barium metaantimonate (P4/mmm, no. 123), (001) in-plane biaxial strain of -1% by MS1 → N(E) within ~0.2 eV of EF 0.225 states/eV per atom, total energy per atom referenced to zero strain 3.145 meV atom⁻¹, average in-plane stress (tensile positive) -3.330 GPa
Pb₂GaNbO₆ (I4/m, no. 87) by DFT (PBEsol) → lowest optical phonon frequency at Γ (imaginary shown as negative) -50.96 cm-1, average high-frequency dielectric constant 6.962, zero-frequency electronic refractive index (directional average) 2.639, birefringence (ne − no) 0.008
La2AgIn3 (P3m1), at 4.5 GPa by r2SCAN meta-GGA → mean atomic volume 26.0 A^3/atom
SrO (P63/mmc), started as P63/mmc by DFT-LDA → incompressibility 83 GPa; vs experimental value: SrO (Fm-3m): bulk modulus 91.2 GPa
CsCl-type ruthenium monosilicide (Pm3̄m, no. 221), [110]–[001] shear strain: +3.38% by GW (G0W0 from PBEsol) → N(E) within ~0.2 eV of EF 0.131 states/eV per atom
Cd2Hg2ZnS5 (I-4m2), -0.5% biaxial strain in the (001) plane by HSE06 hybrid DFT → cell parameter a 4.073 Å, lattice parameter c 29.41 Å, D_calc 5.799 g/cm^3, mean distance to the closest neighbouring atom 2.495 Å, shortest S–neighbor distance in the first coordination shell 2.384 Å, maximum distance from S to its first-shell neighbors 2.554 Å
MgGa₂PbN₄ (I4̄2m, no. 121) by r2SCAN meta-GGA → Debye temperature ΘD from the average sound velocity 471.6 K
MgBiSbF12 (P1), -1.5% biaxial strain in the (001) plane by PET-OMat-S+D3(BJ) (machine-learned potential) → lowest optical phonon frequency at Γ (imaginary shown as negative) 67.07 cm-1
BaSrCu₂P₂ (P3̄m1, no. 164) by r2SCAN meta-GGA → lowest optical phonon frequency at Γ (imaginary shown as negative) 82.86 cm-1
Cd₂STe (I4₁/amd, no. 141) by DFT (PBEsol) → mean atomic volume 23.4 A^3/atom
zincblende gallium monoarsenide (F4̄3m, no. 216), (110) in-plane biaxial strain of +2% by GFN1-xTB (tight binding) → total energy per atom referenced to zero strain 6.568 meV atom⁻¹, average in-plane stress (tensile positive) 2.137 GPa
FeCo2Ga (Fm-3m) by SOGGA → mean atomic volume 11.1 A^3/atom; vs experimental value: volume 11.80 Å³/atom (diffraction)
Zn2BC2 (I4/mmm) by optB86b-vdW → N(E) within ~0.2 eV of EF 0.148 states/eV per atom
SrBrI (P4/nmm, no. 129) by r2SCAN meta-GGA → mean atomic volume 35.1 A^3/atom
AuAl (P2₁3, no. 198) by r2SCAN meta-GGA (remark: without LO-TO splitting) → highest phonon wavenumber at q = 0 (without LO–TO splitting) 269 cm-1
Ga2NAs (P3m1), -1% biaxial strain in the (0001) plane by HISS → calculated electronic band gap 0.00 eV
Sn2TeSe4S2 (C2) by r²SCAN+rVV10 → cell parameter a 6.590 Å, lattice constant b 11.45 Å, lattice parameter c 6.198 Å, D_calc 5.292 g/cm^3, mean distance to the closest neighbouring atom 2.650 Å, cell angle beta (conventional cell) 90.87 deg
AlInN₂ (P4̄m2, no. 115) by r²SCAN+D3(BJ) → static εr 10.0
Fe₄Al₃ (I4/mmm, no. 139), under uniaxial strain of +3% in the [001] direction by MEAM (force field) (remark: without LO-TO splitting) → highest phonon wavenumber at q = 0 (without LO–TO splitting) 355 cm-1
barium tellurite (P2₁/m, no. 11) by GLLB-SC → calculated Eg^dir 4.590 eV; vs experimental value: smallest direct gap 3.8 eV (powder, diffuse reflectance)
In₂PSb (C2/m, no. 12) by DFT (PBEsol) → cell parameter a 6.831 Å, lattice constant b 3.941 Å, lattice parameter c 7.423 Å, D_calc 6.673 g/cm^3, mean distance to the closest neighbouring atom 2.809 Å, average distance from P to its 6 nearest neighbors 2.731 Å
ZrAs2O6F2 (P-3m1) by r²SCAN+D3(BJ) (remark: without LO-TO splitting) → highest phonon wavenumber at q = 0 (without LO–TO splitting) 1021 cm-1
Mg₄SiGeO₈ (P3m1, no. 156) by r2SCAN meta-GGA → κl,avg (300 K) 6.495 W/(m K), phonon thermal conductivity κph in the plane normal to c at 300 K 4.856 W/(m K), c-axis component of the lattice thermal conductivity tensor at 300 K 9.771 W/(m K), orientation-averaged phonon thermal conductivity at 300 K for isotopically pure material 6.611 W/(m K)
BaCaZnSb₂ (Cmc2₁, no. 36) by DFT (PBEsol) (remark: doubtful: the gap is so narrow that the bands may be crossed or inverted) → calculated Eg^dir 0.218 eV